DFT-PBE predicts that wurtzite gallium nitride [P63mc, No. 186] (under biaxial strain of -3% in the (11-20) plane) has a volume of 11 Å³/atom. As measured, unstrained GaN (P63mc) has a volume of 11.52 Å³/atom (diffraction). DFT-PBE predicts that TaNbN2 [Pmm2, No. 25] (under biaxial strain of +1% in the (001) plane) has a volume of 11 Å³/atom. DFT-PBEsol gives PbMgFeH6 [F-43m] a volume of 9 Å³/atom. DFT-PBEsol gives NbNiAl2 [Fm-3m, No. 225] (under 4.5 GPa) a volume of 14 Å³/atom. GFN1-xTB (tight binding) gives Si2GeSn [R3m] (-1% uniaxial strain along [0001]) a volume of 24 Å³/atom. DFT-PBEsol gives CuAl3 [R-3m] a volume of 15 Å³/atom. MACE-MPA-0 (machine-learned potential) gives PbSnO2Se [I4mm, No. 107] (under 3 GPa) a volume of 17 Å³/atom. DFT-PBE predicts that cubic PbZrO3 [Pm-3m] has a volume of 15 Å³/atom. Experiment gives PbZrO3 (Pbam) a volume of 14.27 Å³/atom (100 K, diffraction). PBE+D3(BJ) gives GeF2 [Pnma] (+1.5% biaxial strain in the (001) plane) a volume of 17 Å³/atom. Experiment gives unstrained GeF2 (P212121) a volume of 16.73 Å³/atom (diffraction). SevenNet-0 (machine-learned potential) gives SnGeSi4N8 [Pm, No. 6] (ε_[001] = +3%, uniaxial) a volume of 12 Å³/atom. SevenNet-l3i5 (machine-learned potential) predicts that Sr2ZrNbO6 [P4/mmm] (at 4.5 GPa) has a volume of 14 Å³/atom. rigid-ion Morse (force field) predicts that Al2SnO5 [Cmcm, No. 63] (under biaxial strain of +1.6% in the (001) plane) has a volume of 11 Å³/atom. WC predicts that CdHgZnSe3 [Imm2, No. 44] has a volume of 26 Å³/atom. TPSS gives BaCaHf2O6 [Amm2, No. 38] a volume of 14 Å³/atom. DFT (LDA) predicts that delta-hafnium nitride has a volume of 11 Å³/atom. Experimentally, it has a volume of 11.53 Å³/atom (diffraction). DFT-r2SCAN predicts that HfSnO4 [R-3m, No. 166] has a volume of 11 Å³/atom.